| formula | symmetry | system | theory | result | experimental value |
|---|---|---|---|---|---|
| SnAg2Se2S | No. 36 | - | r2SCAN+rVV10 | flatness of the equilibrium shape 1.43; share of the equilibrium shape on its main form of face 40 %; mean surface energy of the equilibrium shape 0.354 J/m² | - |
| Hg11Cs12GeSb12Se36 | No. 8 | (010) surface plane | r²SCAN | surface energy 0.20 J/m2 | - |
| monoclinic HfO2 | - | (11-1) surface plane, on: anion | r²SCAN | adsorption energy of H on an anion 1.20 eV | - |
| Al5Rh2 | No. 194 | neutral Al vacancy (VAl), in the aluminum-rich limit | r²SCAN | defect formation energy 2.00 eV | - |
| ordered Ba0.25Sr0.75O | No. 221 | - | a calculation of effective masses (r2SCAN on HSE06's structure, without spin-orbit coupling) | density-of-states mass of the electrons 1.20 mₑ; density-of-states mass of the holes 5.80 mₑ; mean hole mass 0.93 mₑ; electrons' least distance to the next band, among the states near their edge 0.00 eV; electron mass in the lightest direction 0.52 mₑ; electron mass in the heaviest direction 0.52 mₑ | - |
| CuY16Se15S16 | No. 1 | - | r²SCAN | energy of formation -1.95 eV/atom | - |
| Zr2AsTe2 | No. 166 | (0001) surface plane | LDA | work function 5.15 eV | - |
| Fe4NbMg | No. 216 | - | r²SCAN | energy of formation 0.02 eV/atom | - |
| AlZnPS | No. 160 | Ag-on-Al substitution (AgAl) | the study of a defect (r2SCAN, against HSE06's band edges, with one trapped carrier's self-interaction removed) | defect's formation energy in mid-gap, under the growth that favours it 1.96 eV | - |
| AlAgV | No. 129 | - | GGA-PBEsol | bulk modulus 137 GPa | - |
| ordered Mg2Ga0.875Al0.125PN4 | No. 8 | (010) surface plane | r²SCAN | surface energy 1.97 J/m2 | - |
| Mo5Nb5Si6 | No. 8 | (110) surface plane | r²SCAN | surface energy 2.43 J/m2 | - |
| Ga2Zn3La3 | No. 63 | - | r2SCAN+rVV10, with faces that a learned potential relaxed and DFT didn't | formation energy of a 5 nm particle, from slabs that a learned potential relaxed and DFT didn't -0.323 eV per atom | - |
| Ru2Ba3O9 | No. 166 | - | r²SCAN | bulk modulus 105 GPa | - |
| Gd2S3-type Sc2O3 | - | - | HSE | calculated band gap 3.97 eV | Sc2O3 (Ia-3): band gap 6.3 eV |
| Au3LaSi2 | No. 63 | - | r2SCAN+rVV10 | bulk modulus 123 GPa | - |
| GaCdAgTe3 | No. 8 | - | r2SCAN+rVV10 | shear modulus 15 GPa; Young's modulus 40 GPa | - |
| ordered Hf0.5Zr2.5C2 | No. 12 | H interstitial (H_i) | r²SCAN | binding energy of one added H atom 0.85 eV; volume that one added H atom takes up -0.6 Å³; change of the cell's net moment with one H atom added 0.00 μB | - |
| Sn2Ni2Ba | No. 129 | - | r2SCAN+rVV10 | energy of formation -0.39 eV/atom | - |
| NiSi | Pmmn | dilute Zn solute | r²SCAN | heat of solution of Zn -0.05 eV; heat of solution of Zn at saturation 0.24 eV; change of volume by one atom of Zn 1.2 Å³ | - |
| tetragonal SrHfO3 | I4/mcm | neutral O vacancy, O-rich | r²SCAN | defect formation energy 7.10 eV | - |
| CdHg2Te2S | No. 36 | - | the study of doping limits (r2SCAN+rVV10, against HSE06's band edges) | n-type doping limit below the conduction-band bottom -0.51 eV; p-type doping limit above the valence-band top -0.07 eV | - |
| SrBa2TeO6 | No. 148 | - | HSE | calculated band gap 5.33 eV | - |
| antifluorite Mg2C | - | - | r2SCANh | calculated least direct gap 2.50 eV; density 2.54 g/cm³; energy above competing phases 161 meV/atom | density 2.503 g/cm³ (cubic) |
| β-Li3PO4 | - | - | DD-RSH-CAM | calculated band gap by DD-RSH-CAM 10.93 eV | Li3PO4 (γ, Pnma): band gap 8.0 eV (single crystal) |
| ScP | No. 194 | - | r²SCAN | net moment 0.00 μB/atom | - |
| Cu8Ge | No. 139 | - | GGA-PBEsol | shear modulus 50 GPa; Young's modulus 135 GPa | - |
| Pd3S4 | Fd-3m | (310) surface | r²SCAN | surface energy 0.77 J/m2 | - |
| ordered MgSe0.2S0.8 | No. 139 | (112) surface plane | r²SCAN | surface energy 0.52 J/m2 | - |
| Ag2Ga2SeS3 | C2 | - | r2SCAN+rVV10 | volume 22.0 Å³/atom | - |
| C14 Mn2Ta | - | - | GGA-PBEsol | shear modulus 96 GPa; Young's modulus 257 GPa | - |
| MnSc3C4 | No. 71 | (001) surface plane | the study of adsorption in BEEF-vdW (on RPBE's structures) | spread of the adsorption energy of H over BEEF-vdW's ensemble 0.10 eV; spread of the adsorption energy of N over BEEF-vdW's ensemble 0.12 eV; spread of the adsorption energy of H less that of N over BEEF-vdW's ensemble 0.14 eV | - |